Computed values

Crystal; Space group; expt.; Theory; Volume [Å³ per atom]
monoclinic Ti5NbN6; C2/m; -; GGA-PBEsol; 10
rhombohedral InGaTe2; R-3m; -; GGA-PBE; 29
WGeSi; I4mm; -; GGA-PBE; 15
zinc-blende aluminium arsenide; F-43m; volume 22.67 Å³/atom (diffraction); PBEsol+D3(BJ); 23
monoclinic BiSbTe3; C2/m; -; PBE+D3(BJ); 33
L12 AuCu3; Pm-3m; volume 13.08 Å³/atom (diffraction); GGA-PBEsol; 13
rhombohedral scandium orthoaluminate; R3c; ScAlO3 (Pnma): volume 9.30 Å³/atom (diffraction); GGA-PBEsol; 10
tetragonal In3GaTe4; I-42m; -; PET-OMat-S (machine-learned potential); 33
orthorhombic MnCoP; Pnma; volume 11.63 Å³/atom (diffraction); GGA-PBE; 11
tetragonal In3AsSb2; I-4m2; -; GGA-PBEsol; 32
rhombohedral Zn2SSe; R3m; -; GGA-PBEsol; 21
monoclinic Li2ScBiS4; C2/m; -; GGA-PBE; 20
tetragonal Co2AlFe; P4/mmm; -; GGA-PBE; 12
rhombohedral Tl4C2TeS; R3m; -; PET-MAD-S 1.6 (machine-learned potential); 25
Zn3Cd2HgS6; P1; -; r²SCAN; 22
ZrPtGe2; Pmn21; -; PET-OMAD-S (machine-learned potential); 17